DFT results

Q: What does rVV10 give for zircon thorium germanate?
A: The calculated smallest direct gap is 4.077 eV.

Q: What does HSE06 hybrid DFT give for the (0 0 1) surface of SrCaSi (Pnma, No. 62) (9.1 Å thick film)?
A: The calculated smallest direct gap is 0.590 eV.

Task: estimate the DFT (PBE) result for the (100) surface of MgHg4Te5 (I-4m2) (6.9 Å film).
Answer: calculated smallest direct gap 1.144 eV

Q: What does HSE06@PBE give for MgCd2SeTe2 (P3m1, No. 156)?
A: The calculated smallest direct gap is 1.557 eV.

Q: What does HSE06@PBE give for CdHgS2 (Pmn21)?
A: The calculated smallest direct gap is 1.220 eV.

Task: estimate the HSE06@PBE result for the (0 0 1) surface of SnSi2O6 (C2/c, No. 15) (10.2 Å thick film).
Answer: calculated smallest direct gap 3.072 eV

Q: What does HSE06@PBE give for MoW2S6 (Cm)?
A: The calculated smallest direct gap is 1.537 eV.

Task: estimate the HSE06@PBE result for InGa2As3 (Cmc21).
Answer: calculated smallest direct gap 0.869 eV

Q: What does HSE06@PBE give for In2AlP2As (Imm2)?
A: The calculated smallest direct gap is 1.529 eV.

Q: What does HSE06 hybrid DFT give for the (100) surface of Al2CO (Ima2) (7.9 Å film)?
A: The calculated smallest direct gap is 1.221 eV.

Q: What does HSE06 hybrid DFT give for the (11-20) surface of TiSi3C4 (P3m1, No. 156) (4.7 Å thick film)?
A: The calculated smallest direct gap is 0.587 eV.

Task: estimate the DFT-LDA result for an atomically thin sheet of gallium(II) sulfide (GaS) (R3m, No. 160) (3L).
Answer: calculated smallest direct gap 1.783 eV
Experiment gives bulk GaS (phase not stated) a smallest direct gap of 3.05 eV (single crystal, 77 K).

Task: estimate the DFT (PBEsol) result for the (11-20) surface of CuPt-ordered GaAs0.5Sb0.5 (4.2 Å thick film).
Answer: calculated smallest direct gap 1.460 eV
As measured, bulk GaAs0.5Sb0.5 (alloy, F-43m) has a band gap of 0.81 eV.

Task: estimate the HSE06 hybrid DFT result for the (1 1 0) surface of YScInN3 (I4mm, No. 107) (4.7 Å thick film).
Answer: calculated smallest direct gap 1.549 eV

Q: What does HSE06@PBE give for the (1 0 0) surface of ordered Ga0.2Al0.8As (Imm2, No. 44) (6.0 Å thick film)?
A: The calculated smallest direct gap is 1.130 eV.

Q: What does DFT (PBE) give for the (110) surface of zinc-blende CdTe (F-43m) (11.5 Å film)?
A: The calculated smallest direct gap is 1.513 eV.
In the lab, bulk CdTe (F-43m) shows a band gap of 1.44 eV.